DFT results

A two-dimensional structure of 3R-molybdenum(IV) selenide (2-layer-thick film) was studied in HSE06@PBE, where its calculated band gap equals 1.72 eV. Experiment gives MoSe2 (R3m) an optical gap of 1.54 eV (nanostructure, 1 layer, photoluminescence).
Within HSEsol, monoclinic Al₄In₂PAs₅ (Pm) is found to have a calculated band gap of 1.89 eV.
Within PBE, the (001) monoclinic MnRuP₂ surface (P2₁/m) (slab thickness = 18.0 Å) (remark: doubtful) is found to have a calculated band gap of 0.00 eV.
hexagonal Sr₃GaN₃ (P6₃/m) was studied in HSE06@PBE, where its calculated band gap equals 1.54 eV.
Within rVV10, a sheet of CdCl2-type CoCl2 (R-3m) (1 layer) is found to have a calculated band gap of 0.52 eV. Measurements on CoCl2 (R-3m) find a band gap of 3.9 eV (film, 1 layer, scanning tunnelling spectroscopy at low temperature).
Within rSCAN, a two-dimensional structure of trigonal WSSe (P3̄m1) (1-layer-thick film) is found to have a calculated band gap of 1.92 eV. Experimentally, WSSe (P3m1) has an optical gap of 1.84 eV (film, 1 layer, photoluminescence band centre).
Within PBE0@PBE, Cs2H6SnO6 (R-3) is found to have a calculated band gap of 6.03 eV.
Within HSE06, a two-dimensional structure of monoclinic titanium trisulphide (P2₁/m) (1-layer-thick film) is found to have a calculated band gap of 1.14 eV. Experiment gives bulk TiS3 (P21/m) an optical gap of 1.0 eV (rounded literature value).
Within PBEsol, the (110) surface of V2FePd (P4/mmm) (7.6 Å film) (remark: doubtful) is found to have a calculated band gap of 0.00 eV.
CuAu-ordered AlGaN₂ was studied in LDA (VWN), where its calculated band gap equals 2.86 eV.
rhombohedral PbSi₂Ge₂C₅ (R3m) was studied in HSE06, where its calculated band gap equals 0.87 eV.
Within RPBE, the (001) surface of TiGe2O6 (C2) (11.6 Å film) is found to have a calculated band gap of 3.55 eV.